First-principles data

Formula & Symmetry & System & Functional & Remark & Result & experimental value \\
\hline
Fe$_2$CoMn(110) surface & P4/mmm & 5.9 Å thick layer & MEAM (force field) & - & surface energy σ 2.06 J/m2 & - \\
GeSi2C2Sn & P3m1 & B substituting for C (next to 3 Si and 1 Sn), 1 in 8 & r2SCAN & doubtful & substitution energy -1.43 eV & - \\
bismuth orthotantalate & I4$_1$/amd & - & HSE06@PBE & - & calculated VBM–CBM gap 3.94 eV & BiTaO4 (P-1): band gap = 3.06 eV (powder, UV-vis diffuse reflectance) \\
ScInAl$_4$N$_6$ & Cm & - & LDA & doubtful & harmonic mean of the directional hole effective masses 1.394 m₀ & - \\